DFT results

Q: What does r2SCAN give for tetragonal calcium tin telluride Ca4SnTe5 (I4/m)?
A: The mean atomic volume is 32.7 Å³ per atom.

Task: estimate the r2SCAN result for tetragonal platinum silicide Pt3Si (I4/mcm).
Answer: integrated solar absorptance A_sol of an optically flat surface 43 %, plasmonic quality factor −ε1/ε2 at 633 nm 0.00, reflectivity R(λ = 633 nm) 56 %, visible light transmittance of a film 10 nm thick 18 %, reflectance contrast between polarisations at 633 nm 7 points and mean imaginary relative permittivity ε″ due to interband transitions in the 800–2500 nm range 37.6

Q: What does r2SCAN give for monoclinic hafnium nickel phosphide Hf2NiP (P21/m)?
A: The mean atomic volume is 16.1 Å³ per atom.

Task: estimate the PBEsol, at 300 K with vibrations result for trigonal hafnium zirconium nitride Hf6Zr2N (P-3m1).
Answer: PBEsol volume at 300 K including vibrational effects 19.99 Å³ per atom

Q: What does phonons alone in r2SCAN, at 300 K give for hexagonal NiSrAsH2 (P-6m2)?
A: The electron MFP at 300 K from r²SCAN is 8.4 nm.

Task: estimate the r2SCAN result for tetragonal lithium tantalum hydride LiTaH4 (I41/amd).
Answer: mean atomic volume 7.4 Å³ per atom

Q: What does r2SCAN+rVV10 give for monoclinic ZnLi2GeSe4 (Pc)?
A: The magnetic moment per atom is 0.00 μ_B/atom.

Task: estimate the a relaxation time of 10 fs in r2SCAN with spin-orbit coupling result for monoclinic copper magnesium hafnium selenide Cu2MgHfSe4 (Pm) (temperature: 600, doping: 20).
Answer: doping-optimized n-type power factor at 600 K for a 10 fs scattering time 35.5 μW/(cm K²) and p-type PF_max (600 K, τ = 10 fs) 23.9 μW/(cm K²)

Q: What does r2SCAN give for orthorhombic zirconium aluminum boride ZrAl2B4 (Immm)?
A: The ω_log (r2SCAN) is 36.5 meV, the defect-free London length λL with the r2SCAN functional is 49 nm, the r2SCAN superconducting coherence length in the clean limit is 94 nm, the relative spread of the superconducting gap Δk across the Fermi surface in r2SCAN is 70 % and the λ⟨ω²⟩ (r2SCAN) is 1425 meV².

Q: What does r2SCAN+rVV10, from the Fermi surface give for orthorhombic lutetium hafnium ruthenium silicide LuHf2Ru3Si3 (Amm2)?
A: The mean plasma energy ħω_p is 3.83 eV.

Task: estimate the r2SCAN+rVV10 result for cubic yttrium platinum telluride Y4PtTe3 (Pm-3m).
Answer: E_f -1.37 eV/atom

Q: What does rev-vdW-DF2 give for orthorhombic strontium lead nitride Sr2PbN (Cmcm)?
A: The magnetic moment per atom is 0.00 μ_B/atom.

Q: What does r2SCAN+D4 give for orthorhombic PtGeTe (Pca21)?
A: The conduction-band density of states effective mass is 0.78 mₑ, the minimum energy separation to the next conduction band for states near the CBM is 0.18 eV, the m*e along the lightest axis is 0.38 mₑ, the electron effective mass in the heaviest direction is 0.78 mₑ, the vertical energy gap from the conduction band edge to the next band up is 0.43 eV and the valence-band DOS effective mass is 0.70 mₑ.

Q: What does r2SCAN give for orthorhombic Ac-Ir compound Ac3Ir (Pnma)?
A: The E_f is -0.48 eV/atom.

Q: What does vdW-DF-cx give for MoS2 (C2/m)?
A: The D_calc is 5.08 g/cm^3, the energy relative to competing phases is 182 meV per atom and the DOS at EF is 0.34 per eV per atom.
Measurements on MoS2 (molybdenite, P63/mmc) find a density of 4.9982 g/cm³ (299 K, X-ray diffraction).

Task: estimate the r2SCAN result for cubic nickel aluminum germanide Ni2AlGe (Fm-3m).
Answer: D_calc 7.58 g/cm^3, energy relative to competing phases 121 meV per atom, atomization energy per atom 4.54 eV/atom and DOS at EF 0.33 per eV per atom

Task: estimate the r2SCAN result for tetragonal Ca-Mg-Cd compound Ca2MgCd2 (I4/mmm).
Answer: E_f -0.21 eV/atom

Task: estimate the r2SCAN result for cubic Na3PO4 (P-43n) (no spin).
Answer: E_f -2.33 eV/atom
Experiment gives Na3PO4 (P-421c) a formation enthalpy of -1920 kJ/mol (298 K).

Q: What does r2SCAN give for rhombohedral yttrium tantalum sulfide YTa3S6 (R32)?
A: The mean atomic volume is 19.9 Å³ per atom.

Q: What does r2SCAN, averaged at 300 K give for triclinic Cd2LaSbO6 (P-1)?
A: The avg. mh* is 1.81 mₑ.

Q: What does r2SCAN, for the best-conducting or the mean polarisation give for tetragonal Pd-Pt-Al compound PdPtAl4 (P4/mmm)?
A: The energy of the lowest-lying plasmon mode for the most conducting or the mean polarization is 3.01 eV.

Task: estimate the r2SCAN+rVV10 result for Cs2HgO2 (I4/mmm).
Answer: D_calc 6.04 g/cm^3, energy relative to competing phases -221 meV per atom and atomization energy per atom 2.80 eV/atom

Task: estimate the r2SCAN+rVV10 result for monoclinic TaOI2 (C2/m).
Answer: area-normalized exfoliation energy 16.0 meV/Å^2

Q: What does Boltzmann equation in PET-MAD, on a structure that the potential relaxed and DFT didn't give for trigonal Hf2PtSe4S2 (P3m1) (temperature: 300)?
A: The directionally averaged lattice contribution to the thermal conductivity at 300 K (MLFF + BTE) is 11.96 W/m·K, the κL along the highest-κL direction (BTE, MLIP, 300 K) is 17.80 W/m·K, the lowest principal lattice thermal conductivity (LTC) at 300 K from a phonon BTE calculation with a machine learning potential (MLP) is 0.27 W/m·K, the ratio of maximum to minimum directional lattice thermal conductivity at 300 K from the Boltzmann transport equation with a machine learning interatomic potential is 65.91, the isotopically pure mean κL at 300 K (MLIP, BTE) is 12.30 W/m·K and the mean ratio of phonon linewidth to phonon frequency at 300 K from the Boltzmann equation with MLIP force constants is 1.8 %.

Q: What does phonons alone in PBEsol, at 300 K give for Ti2SnC MAX phase (P63/mmc)?
A: The electron λ_mfp(300 K) is 10.7 nm.

Q: What does PBEsol give for tetragonal strontium tin nitride SrSnN (P4/nmm)?
A: The D_calc is 5.91 g/cm^3 and the DOS at EF is 0.20 per eV per atom.

Q: What does HSE06 give for monoclinic K2Si2O5 (Cc)?
A: The theoretical minimum vertical gap between the valence and conduction bands is 6.25 eV.

Q: What does HSE06 give for beta-NbON?
A: The theoretical electronic band gap is 2.74 eV.
Measurements on NbON (P21/c) find a band gap of 2.1 eV (film).

Q: What does r2SCAN give for triclinic PbSCNCl (P-1)?
A: The D_calc is 4.35 g/cm^3 and the atomization energy per atom is 4.27 eV/atom.

Task: estimate the PBEsol result for tetragonal zirconium molybdenum antimonide Zr3MoSb2 (P-4m2).
Answer: theoretical electronic band gap 0.00 eV

Q: What does r2SCAN give for NaHfZrTe3 (R3m)?
A: The D_calc is 7.15 g/cm^3, the energy relative to competing phases is 51 meV per atom, the atomization energy per atom is 4.31 eV/atom and the DOS at EF is 0.49 per eV per atom.

Q: What does r2SCAN, of the electrons alone give for trigonal cesium bismuth tin selenide CsBiSnSe3 (P3m1)?
A: The refractive index anisotropy (Δn) is 0.886 and the optical index n is 3.317.